Calculated properties

Crystal & Symmetry & System & Functional & Remark & ω$_{max}$(Γ) [cm⁻¹] & lab value \\
\hline
WPt & P4/mmm & -4.5% uniaxial deformation along [110], cell otherwise fixed & PET-OMat-S (machine-learned potential) & without LO-TO splitting & 178 & - \\
SrMgS2 & P4/mmm & - & AM05 & without LO-TO splitting & 300 & - \\
CrC & Fm-3m & - & SCAN & without LO-TO splitting & 466 & - \\
WMoSe$_4$ & - & 2D slab & GFN1-xTB (tight binding) & without LO-TO splitting & 308 & - \\
Cu3Au-type ScPt$_3$ & - & - & DFT-PBEsol & without LO-TO splitting & 235 & - \\
rock-salt zirconium nitride & Fm$\bar{3}$m & - & DFT-PBEsol & without LO-TO splitting & 501 & - \\
CuZnCr4O8 & I-4m2 & - & MACE-MPA-0 (machine-learned potential) & doubtful; without LO-TO splitting & 602 & - \\
wurtzite indium nitride & P6$_3$mc & -1.5% [0001] uniaxial strain & DFT-PBE & without LO-TO splitting & 544 & InN (F-43m): highest zone-centre phonon 457 cm⁻¹ (film, Raman scattering) \\
YAlPAs & R3m & keeping the InAlPAs lattice & PET-OMat-S (machine-learned potential) & without LO-TO splitting & 362 & - \\
rhombohedral indium oxide & - & - & DFT-PBEsol & without LO-TO splitting & 589 & highest zone-centre phonon 590 cm⁻¹ (the highest Raman-active mode, of Eg symmetry, at room temperature, by Raman scattering, on a powder) \\
molybdenum diselenide & - & 2D slab, uniaxial strain ε$_{yy}$ = +1%, y in-plane and ⊥ shortest lattice vector & PET-OMAD-S (machine-learned potential) & without LO-TO splitting & 356 & - \\
HgZnSSe & R3m & at 4 GPa & SevenNet-l3i5+D3(BJ) (machine-learned potential) & without LO-TO splitting & 300 & - \\
AlBNAs & P$\bar{6}$m2 & - & PBE+D4 & without LO-TO splitting & 957 & - \\
β-silicon carbide & - & +2.4% uniaxial deformation along [001], cell otherwise fixed & RPBE & without LO-TO splitting & 749 & unstrained SiC (3C (zinc blende), F-43m): highest zone-centre phonon 797.5 cm⁻¹ (292 K, FTIR reflectance) \\
InAl$_2$As$_3$ & P3m1 & +1.6% [0001] uniaxial strain & DFT-PBEsol & without LO-TO splitting & 356 & - \\
B1 cadmium telluride & - & - & DFT-PBE & without LO-TO splitting & 67 & CdTe (F-43m): highest zone-centre phonon 141 cm⁻¹ (Raman scattering) \\
In$_2$SeS & - & 2D slab & DFT-PBE & without LO-TO splitting & 258 & - \\
SnSi$_3$Ge$_4$ & P$\bar{4}$m2 & +0.8% [001] uniaxial strain & DFT-PBE & without LO-TO splitting & 380 & - \\
La$_4$Mn$_3$RuSi$_4$ & Pmm2 & - & MACE-MPA-0 (machine-learned potential) & without LO-TO splitting & 289 & - \\
HfTiS$_4$ & P$\bar{3}$m1 & biaxially strained by +2% in the (0001) plane, cell otherwise fixed & PBE+D3(BJ) & without LO-TO splitting & 338 & - \\
AgBiO$_2$ & R$\bar{3}$m & +1.5% biaxial strain parallel to (0001) & PBE+D3(BJ) & without LO-TO splitting & 535 & - \\
rutile HfO2 & P42/mnm & - & DFT-PBEsol & without LO-TO splitting & 797 & HfO2 (P21/c): highest zone-centre phonon 773 cm⁻¹ (Raman scattering) \\
GaAlP$_2$ & P3m1 & at 8 GPa & PET-OMAD-S (machine-learned potential) & without LO-TO splitting & 483 & - \\
LaYAl$_2$O$_6$ & P4/mmm & +0.8% [001] uniaxial strain & DFT-PBEsol & without LO-TO splitting & 789 & - \\
fluorite-type CoSi2 & Fm-3m & - & DFT-PBEsol & without LO-TO splitting & 344 & - \\
gadolinium oxybromide & P4/nmm & biaxially strained by -3% in the (001) plane, cell otherwise fixed & PBE+D3(BJ) & without LO-TO splitting & 541 & - \\
Ag4SnSe2S2 & P-421m & - & SevenNet-0 (machine-learned potential) & without LO-TO splitting & 292 & - \\
Al$_2$SeS & - & 2D slab & DFT-PBE & without LO-TO splitting & 466 & - \\
hafnium monosilicide & Cmmm & - & DFT (LDA) & without LO-TO splitting & 324 & - \\
SiGe & P3m1 & -2% [0001] uniaxial strain & DFT-PBEsol & without LO-TO splitting & 485 & Si0.5Ge0.5 (diamond-type random alloy, Fd-3m): highest zone-centre phonon 490 cm⁻¹ (film, 300 K, Raman scattering) \\
BiSb$_3$S$_2$Te$_4$ & R3m & - & PET-OMat-S+D3(BJ) (machine-learned potential) & without LO-TO splitting & 216 & - \\
rhombohedral Bi2Se3 & R-3m & at 6 GPa & PBE+D3 & without LO-TO splitting & 199 & Bi2Se3 (R-3m) at ambient pressure: highest zone-centre phonon 180 cm⁻¹ (bulk A1g(2) mode, cooled in He-flow cryostat, Raman scattering) \\